Simulation summary

## chalcopyrite ZnSiP2 in #122
r2SCAN, Reuss's bound at 300 K results
Reuss bulk modulus at 300 K by r2SCAN: 91.1 GPa
measured: bulk modulus = 97.5 GPa (powder)

## BaTiO3 in Amm2
r2SCANh results
energy of formation: -3.43 eV per atom
measured: BaTiO3 (P4mm): formation enthalpy = -1659.8 kJ/mol, or -3.4405 eV/atom (298 K)

## tetragonal ZnAl2GeN4 in #121
r2SCAN results
static permittivity: 8.9

## tetragonal La4Sb2Te in #139
r2SCAN+rVV10 results
energy of formation: -1.43 eV per atom

## ZnBeTe2 in P-4m2
Boltzmann equation in r2SCAN results
share of the lattice thermal conductivity that is tunnelling between modes at 300 K by the Boltzmann equation in r2SCAN: 0.20 %
ratio of the best direction's lattice thermal conductivity to the worst's at 300 K by the Boltzmann equation in r2SCAN: 1.21
lattice thermal conductivity in its worst direction at 300 K by the Boltzmann equation in r2SCAN: 17.69 W/(m K)
mean width of the phonons, as a share of their frequency, at 300 K by the Boltzmann equation in r2SCAN: 0.53 %
mean lattice thermal conductivity in r2SCAN at 300 K: 20.11 W/(m K)

## monoclinic Sr2CaSi2N2 in #11
r2SCAN results
volume: 20.8 Å³ per atom

## orthorhombic NaAuIn2 in #63, (041) slab
r2SCAN+rVV10 results
work function: 3.71 eV

## tetragonal Sc4Bi3Se in #123
r2SCAN+rVV10 results
bulk modulus: 70 GPa

## HfB in Cmcm
r2SCAN results
net moment: 0.00 μB per atom

## La4TaN5 in I4
r2SCAN, from the Fermi surface results
mean plasma frequency: 3.33 eV

## tetragonal LaCuOTe in #129
HSE06 results
net moment: 0.00 μB per atom

## orthorhombic YCrB4 in #55, temperature: 300, mass of: B, mass: 70.0
Boltzmann equation in r2SCAN, with B's mass set to 70 results
remark: without scattering by electrons or spins
mean lattice thermal conductivity at 300 K by the Boltzmann equation in r2SCAN, with one element's mass changed: 21.94 W/(m K)
lattice thermal conductivity in its best direction at 300 K by the Boltzmann equation in r2SCAN, with one element's mass changed: 24.97 W/(m K)
lattice thermal conductivity in its worst direction at 300 K by the Boltzmann equation in r2SCAN, with one element's mass changed: 20.12 W/(m K)
ratio of the best direction's lattice thermal conductivity to the worst's at 300 K by the Boltzmann equation in r2SCAN, with one element's mass changed: 1.24
mean lattice thermal conductivity with one isotope of each element at 300 K by the Boltzmann equation in r2SCAN, with one element's mass changed: 27.55 W/(m K)
lattice thermal conductivity along a at 300 K by the Boltzmann equation in r2SCAN, with one element's mass changed: 24.97 W/(m K)

## hexagonal YRu3B2 in #191
r2SCAN results
density: 8.76 g/cm³
energy above competing phases: 9 meV/atom
cohesive energy: 6.40 eV/atom
states at Fermi level: 0.60 per eV per atom

## hexagonal ScHf3 in #194, (11-20) slab
r2SCAN results
work function: 3.40 eV

## CsCl-type GdAl in #221, (210) slab
r2SCAN results
remark: perhaps lowered by a distortion
surface energy: 1.23 J/m²

## hexagonal La3Y2Bi3 in #193
r2SCAN+rVV10 results
width of the hyperbolic range of photon energy: 0.00 eV
chroma C*: 9
lightness L*: 67
redness a*: 6
yellowness b*: -7
least plasma energy over polarisations: 1.28 eV

## orthorhombic BaMg5Pd2 in #71
r2SCAN+rVV10 results
bulk modulus: 43 GPa

## Ca2Au3Ga2 in Cmcm, (041) surface
r2SCAN results
surface energy: 0.92 J/m²

## tetragonal Ni3Pt4Ga in #139
r2SCAN results
calculated band gap: 0.00 eV

## Ti4Co3 in R-3, (11-20) surface
r2SCAN results
work function: 3.62 eV

## tetragonal Ni5Cu2Sb in #139, (114) slab, NSP calculation
r2SCAN+rVV10 results
work function: 4.90 eV

## hexagonal TbInO3 in #185
HSE06 results
remark: 4f levels left out
calculated least direct gap: 3.82 eV

## TiV5C6 in C2/m
r2SCAN results
net moment: 0.00 μB per atom

## Sr3Cu4Zn4 in Immm
r2SCAN results
bulk modulus: 53 GPa